First-principles data

LDA+U+SOC gives Gd substituting for Y in tetragonal YC2 [I4/mmm] (1 in 8) a density of electronic states g(E) within roughly 0.4 eV on either side of the Fermi level of 0.258 states/eV per atom, a net magnetic moment of the simulation cell (spin only) of 6.996 μB, a highest spin moment of any atom of 6.842 μB and a max. abs. orbital moment on a single atom of 0.010 μB. r²SCAN gives CsRbMgCrH$_{6}$ [P3m1] a net spin moment of 0.20 Bohr magnetons per atom. rSCAN gives Pb substituting for B in BN [F-43m] (1 in 27) a net magnetic moment of the simulation cell (spin only) of 1 μB and a highest spin moment of any atom of 0.144 μB. PET-OMat-S+D3(BJ) (machine-learned potential) predicts that zinc-blende InP [F-43m] has a volume per atom of 25.6 Å³ per atom. Experimentally, it has a volume of 25.41 Å³/atom (diffraction). r²SCAN predicts that a Cd atom occupying a Sn lattice site in ilmenite-type zinc metastannate [R$\bar{3}$] (1 in 8) has a calculated widest band gap in the vicinity of the Fermi level of 1.713 eV and a calculated HOMO-LUMO energy gap ΔE$_{HL}$ of 0.294 eV. In experiments on undoped ZnSnO3 (R-3), the band gap is 3.7 eV (powder, optical absorption). GGA-PBEsol predicts that a neutral Sn antisite on the S site (next to 3 Sn) in a sheet of Sn$_{2}$PtS$_{6}$ (27-atom cell, from the pure elements) has a formation energy E$_{f}$ of 2.61 eV. HSE gives a neutral Ga vacancy (site 3 of 4) in CuGa5Te8 [C2] (42-atom cell, from the pure elements) (remark: doubtful: it includes the strain energy of another functional's geometry) a formation energy E$_{f}$ of 2.85 eV. DFT-LDA predicts that a nanosheet of Ge$_{2}$O$_{3}$ has an ionization potential (IP) of 6.15 eV. r²SCAN gives TaW2Mo5 [P42/mmc] a density of electronic states g(E) within roughly 0.4 eV on either side of the Fermi level of 0.455 states/eV per atom. BEEF-vdW predicts that a neutral Zn vacancy (next to 4 Au, 4 Ca and 3 Zn) in Ca$_{3}$Au$_{4}$Zn$_{7}$ [P$\bar{1}$] (28-atom cell, from the pure elements) (remark: doubtful: it includes the strain energy of another functional's geometry) has a formation energy E$_{f}$ of 0.40 eV. GGA-PBEsol predicts that a film, in (10$\bar{1}$0) orientation, of CoPd (about 9 Å thick ({211} on the underlying cubic axes), with Cu for the outermost Pd) has a net spin moment of 0.99 Bohr magnetons per atom. vdW-DF-cx predicts that a neutral H interstitial defect in Ca$_{3}$Ag$_{2}$Zn [Cmmm] (24-atom cell, from the pure elements) (remark: doubtful: it includes the strain energy of another functional's geometry) has a formation energy E$_{f}$ of -0.47 eV. GGA-PBEsol gives a Hg atom occupying an In lattice site (site 3 of 3) in Au$_{4}$In$_{5}$Sn$_{3}$ [I$\bar{4}$2m] (10% Hg) a density of electronic states g(E) within roughly 0.4 eV on either side of the Fermi level of 0.336 states/eV per atom. WC gives a (11$\bar{2}$0)-oriented surface of NiCu$_{5}$ [P$\bar{3}$m1] (5.0 Å film) (remark: doubtful: it includes the strain energy of another functional's geometry) a surface energy γ of 2.43 J/m2. GGA-PBEsol predicts that a (100)-oriented surface of Pb$_{2}$OF$_{2}$ [P4$_{2}$/nmc] (12.3 Å film) has a calculated minimum vertical band gap of 3.205 eV. r²SCAN predicts that Ta substituting for Zn in wurtzite ZnSe [P63mc] (4.17% Ta) has a unit-cell edge length a of 4.019 Å, a c of 6.584 Å and a change in cell volume per atom of 1.170 %.